{"formula": "Li2AuSn", "sg": "F-43m, cubic", "case": "(111) in-plane biaxial strain of +2.4%", "xc": "GGA-PBEsol", "density of states within about 0.2 eV of the Fermi energy [states/eV per atom]": 0.259, "mean Fermi velocity ⟨v_F⟩ [10⁵ m/s]": 10.23, "elastic strain energy [meV atom⁻¹]": 8.446, "mean biaxial stress (tension positive) [GPa]": 3.448}
{"formula": "Ag5InSn2", "sg": "Pmm2, orthorhombic", "case": "(010) in-plane biaxial strain of +1.6%", "xc": "GGA-PBE", "density of states within about 0.2 eV of the Fermi energy [states/eV per atom]": 0.315, "elastic strain energy [meV atom⁻¹]": 2.712, "mean biaxial stress (tension positive) [GPa]": 1.281}
{"formula": "L12 LuAl3", "sg": "Pm-3m", "case": "-1% biaxial strain in the (001) plane", "xc": "r²SCAN", "density of states within about 0.2 eV of the Fermi energy [states/eV per atom]": 0.303, "elastic strain energy [meV atom⁻¹]": 1.973, "mean biaxial stress (tension positive) [GPa]": -2.008}
{"formula": "ZrTiSi2", "sg": "Pmmm, orthorhombic", "case": "at 12 GPa", "xc": "optB88-vdW", "density of states within about 0.2 eV of the Fermi energy [states/eV per atom]": 0.470, "mean Fermi velocity ⟨v_F⟩ [10⁵ m/s]": 5.088}
{"formula": "GaAlBi2", "sg": "P3m1, trigonal", "case": "(0001) in-plane biaxial strain of +3%", "xc": "PBEsol+D3(BJ)", "density of states within about 0.2 eV of the Fermi energy [states/eV per atom]": 0.062}
{"formula": "In2BSb3", "sg": "Imm2, orthorhombic", "case": "-1.2% strain applied along the [001] axis", "xc": "GGA-PBE", "density of states within about 0.2 eV of the Fermi energy [states/eV per atom]": 0.069}
{"formula": "Zr2WTiSi4", "sg": "Pm, monoclinic", "case": "-1.6% strain applied along the [100] axis", "xc": "RPBE", "density of states within about 0.2 eV of the Fermi energy [states/eV per atom]": 0.552}
{"formula": "ZrTi2Zn2Sn2", "sg": "Fmmm", "case": "-3% biaxial strain in the (010) plane", "xc": "LDA", "remark": "doubtful: the average over energy may be far from the value at the Fermi level itself, and can even change the other way", "density of states within about 0.2 eV of the Fermi energy [states/eV per atom]": 0.673}
{"formula": "Ni", "xc": "GGA-PBE", "density of states within about 0.2 eV of the Fermi energy [states/eV per atom]": 1.710, "mean Fermi velocity ⟨v_F⟩ [10⁵ m/s]": 2.747, "near-E_F spin polarization [%]": -79.63, "isotropic shear modulus μ (Hill approximation) [GPa]": 93.07, "aggregate Young's modulus Y (VRH) [GPa]": 241.0, "elastic stiffness c11 [GPa]": 273.3, "experiment": "shear modulus 78.5 GPa (mean of published measurements), Young's modulus 200 GPa (annealed), C11 247 GPa (fcc)"}
{"formula": "NaAg4Sb2", "sg": "R-3m, rhombohedral", "xc": "r²SCAN", "density of states within about 0.2 eV of the Fermi energy [states/eV per atom]": 0.279}
{"formula": "WC-type MoP", "xc": "GGA-PBE", "density of states within about 0.2 eV of the Fermi energy [states/eV per atom]": 0.405, "mean Fermi velocity ⟨v_F⟩ [10⁵ m/s]": 6.030}
{"formula": "Mg6As3Bi", "sg": "R-3m, rhombohedral", "case": "(0001) in-plane biaxial strain of -0.75%", "xc": "GGA-PBEsol", "density of states within about 0.2 eV of the Fermi energy [states/eV per atom]": 0.104, "elastic strain energy [meV atom⁻¹]": 0.664, "mean biaxial stress (tension positive) [GPa]": -0.572}
{"formula": "AuAgZn6", "sg": "R-3m", "case": "at 2.5 GPa", "xc": "GGA-PBE", "density of states within about 0.2 eV of the Fermi energy [states/eV per atom]": 0.208}
{"formula": "Pb9Si", "sg": "R3m, rhombohedral", "xc": "r²SCAN+rVV10", "remark": "doubtful", "density of states within about 0.2 eV of the Fermi energy [states/eV per atom]": 0.250}
{"formula": "CdTe", "sg": "P63/mmc", "xc": "GGA-PBE", "remark": "doubtful", "density of states within about 0.2 eV of the Fermi energy [states/eV per atom]": 0.212}
{"formula": "K2MoCl6", "sg": "Fm-3m, cubic", "xc": "WC", "density of states within about 0.2 eV of the Fermi energy [states/eV per atom]": 0.571, "near-E_F spin polarization [%]": 100, "largest single-site spin moment (m_max) [μB]": 1.561}
{"formula": "PbGe", "sg": "P-3m1, trigonal", "xc": "WC", "density of states within about 0.2 eV of the Fermi energy [states/eV per atom]": 0.552, "mean Fermi velocity ⟨v_F⟩ [10⁵ m/s]": 7.283}
{"formula": "rock-salt InSe", "sg": "Fm-3m, cubic", "xc": "r²SCAN", "density of states within about 0.2 eV of the Fermi energy [states/eV per atom]": 0.484, "mean Fermi velocity ⟨v_F⟩ [10⁵ m/s]": 8.415}
{"formula": "TiMoCN", "sg": "P3m1, trigonal", "case": "[1-100] axis strained by +1%, remaining dimensions unchanged", "xc": "r²SCAN", "density of states within about 0.2 eV of the Fermi energy [states/eV per atom]": 0.346}
{"formula": "TiTaSiGe", "sg": "Pmmm, orthorhombic", "case": "[100] axis strained by +2%, remaining dimensions unchanged", "xc": "LDA", "density of states within about 0.2 eV of the Fermi energy [states/eV per atom]": 0.503}
{"formula": "Li2AuP", "sg": "P6_3/mmc, hexagonal", "case": "(0001) in-plane biaxial strain of +2.4%", "xc": "GGA-PBEsol", "density of states within about 0.2 eV of the Fermi energy [states/eV per atom]": 0.073, "elastic strain energy [meV atom⁻¹]": 11.93, "mean biaxial stress (tension positive) [GPa]": 5.002}
{"formula": "Nb4CN3", "sg": "P-3m1, trigonal", "xc": "GGA-PBEsol", "density of states within about 0.2 eV of the Fermi energy [states/eV per atom]": 0.299}
{"formula": "NbMoS3Se", "case": "two-dimensional (2D) nanosheet, uniaxial strain of -1.5% parallel to the shortest primitive vector", "xc": "r²SCAN+rVV10", "density of states within about 0.2 eV of the Fermi energy [states/eV per atom]": 0.436}
{"formula": "AuH", "sg": "P6_3mc, hexagonal", "xc": "GGA-PBEsol", "density of states within about 0.2 eV of the Fermi energy [states/eV per atom]": 0.116}